DFT results

| Compound | Space group | Case | Functional | Remark | Result | measured |
|---|---|---|---|---|---|---|
| hexagonal LiO | - | - | PBEsol+D3(BJ) | - | calculated largest gap near EF 2.308 eV; calculated energy gap between occupied and unoccupied states 2.308 eV | optical gap 3.0 eV (powder, 295 K, UV/Vis diffuse reflectance) |
| Cd5ZnS5Te | P3m1 | Hg substituting for Cd (site 3 of 5), 1 in 20 | HSE06 | - | calculated largest gap near EF 0.547 eV; calculated energy gap between occupied and unoccupied states 0.547 eV | - |
| Bi2Se3O10 | C2/c | - | AM05 | - | calculated largest gap near EF 3.699 eV; calculated energy gap between occupied and unoccupied states 3.699 eV | - |
| orpiment (As₂S₃) | - | - | rVV10 | - | calculated largest gap near EF 1.611 eV; calculated energy gap between occupied and unoccupied states 1.611 eV | band gap 2.7 eV (monoclinic alpha (orpiment), optical absorption) |
| CuSiO₃ | Pmma | substitutional Nb on the Si site, doped with 12.5% niobium | HSE06 | not the ground state | calculated largest gap near EF 3.034 eV; total spin magnetic moment of the cell 7 μB; highest spin magnetic moment among all atomic sites 0.742 μB; calculated energy gap between occupied and unoccupied states 0.033 eV | undoped CuSiO3 (dehydrated dioptase, R-3): band gap 3.52 eV (powder, 300 K, UV-VIS reflectance) |
| Sc₃In₃AlN₇ | R3m | - | r²SCAN+SOC | - | calculated largest gap near EF 1.517 eV; calculated energy gap between occupied and unoccupied states 1.517 eV | - |
| Ga2SeS | R-3m | N substituting for S, 1 in 8 | r²SCAN+rVV10 | - | calculated largest gap near EF 1.085 eV; calculated energy gap between occupied and unoccupied states 0.000 eV | - |
| AgBiSnS₄ | Imma | substitutional Si on the Sn site, on 1 of 4 sublattice sites | evGW@r²SCAN | - | calculated largest gap near EF 0.747 eV; calculated energy gap between occupied and unoccupied states 0.747 eV | - |
| BaNiO₂ | Cmcm | substitutional Ir on the Ni site, doped with 25% iridium | LDA+U | doubtful | calculated largest gap near EF 1.031 eV | - |
| CaSn₂O₄ | Imma | substitutional Ge on the Sn site (6-fold site), on 1 of 8 sublattice sites | PBE0 | - | calculated largest gap near EF 2.926 eV; calculated energy gap between occupied and unoccupied states 2.926 eV | - |
| β-TaNO | P2₁/c | substitutional Au on the Ta site, on 1 of 8 sublattice sites | optB88-vdW | - | calculated largest gap near EF 0.804 eV; calculated energy gap between occupied and unoccupied states 0.804 eV | undoped TaNO (P21/c): band gap 2.5 eV |
| stannite Cu₂ZnSiTe₄ | - | substitutional Ag on the Cu site, on 1 of 8 sublattice sites | DD-RSH-CAM | - | calculated largest gap near EF 1.182 eV; calculated energy gap between occupied and unoccupied states 1.182 eV | undoped Cu2ZnSiTe4 (stannite, I-42m): band gap 1.47 eV (300 K, direct) |
| KAgRuF₆ | P312 | neutral F interstitial, 27 atoms per supercell | HSE06 | doubtful | calculated largest gap near EF 1.494 eV | - |
| YZnGeN₃ | Cc | substitutional In on the Ge site, on 1 of 6 sublattice sites | HSE06 | - | calculated largest gap near EF 2.224 eV; calculated energy gap between occupied and unoccupied states 0.930 eV; total spin magnetic moment of the cell 1 μB; highest spin magnetic moment among all atomic sites 0.367 μB | - |
| β-Al2TiO5 | Cmcm | Pd substituting for Ti, 1 in 6 | r2SCAN | - | calculated largest gap near EF 1.649 eV; calculated energy gap between occupied and unoccupied states 1.649 eV | - |
| Ba₂V₃O₉ | P2₁ | substitutional Ge on the O site (site 7 of 9), on 1 of 18 sublattice sites | r²SCANh | doubtful | calculated largest gap near EF 1.371 eV; calculated energy gap between occupied and unoccupied states 1.255 eV; total spin magnetic moment of the cell 2 μB; highest spin magnetic moment among all atomic sites 1.690 μB | - |